DFT results

Crystal  Space group  Case  experimental value  Functional  Remark  top zone-centre optical mode [cm⁻¹]
Zr3NbO8  Pmm2  -  -  SevenNet-0 (machine-learned potential)  without LO-TO splitting  596
orthorhombic AgW  No. 65  -  -  DFT-PBE  without LO-TO splitting  165
rhombohedral CdInO$_4$Sc  No. 160  -  -  SevenNet-l3i5+D3(BJ) (machine-learned potential)  without LO-TO splitting  577
trigonal AlInNSb  No. 156  -  -  DFT-PBE  without LO-TO splitting  634
trigonal Li$_2$SnF$_6$ (lithium hexafluorostannate)  No. 162  under uniaxial strain of +1% in the [11-20] direction  -  DFT-r2SCAN  without LO-TO splitting  571
tetragonal Fe$_7$N$_2$Ni  No. 123  -  -  SevenNet-l3i5 (machine-learned potential)  without LO-TO splitting  448
rhombohedral AuCuLi$_4$Sb$_2$  No. 160  -  -  DFT-PBEsol  without LO-TO splitting  382
half-Heusler BiMgNi  No. 216  pressurized to 2 GPa  -  DFT-r2SCAN  without LO-TO splitting  238
V3Co4NiSi4  Pm  -  -  PET-OMat-S (machine-learned potential)  without LO-TO splitting  457
tetragonal Ge$_2$HfO$_8$Zr  No. 119  -  -  DFT-PBEsol  without LO-TO splitting  888
B2 YRh  Pm-3m  -  -  DFT-PBE  without LO-TO splitting  138
tetragonal lithium indium oxide  -  -  -  DFT-PBEsol  without LO-TO splitting  540
hexagonal MoS$_4$W  No. 187  +1.5% biaxial strain parallel to (0001), zero out-of-plane strain  -  PBE+D3(BJ)  without LO-TO splitting  459
cubic cadmium fluoride  -  +2.4% biaxial strain parallel to (111), zero out-of-plane strain  unstrained CdF2 (Fm-3m): highest zone-centre phonon = 315 cm⁻¹ (300 K, Raman scattering)  DFT-PBE  without LO-TO splitting  265
tetragonal CuFOSr  No. 129  -  -  SevenNet-0 (machine-learned potential)  without LO-TO splitting  373
orthorhombic silicon diselenide  No. 72  +3% biaxial strain parallel to (100), zero out-of-plane strain  unstrained SiSe2 (bulk chain structure of edge-sharing tetrahedra, Ibam): highest zone-centre phonon = 515 cm⁻¹ (Raman)  r²SCAN+D3(BJ)  without LO-TO splitting  497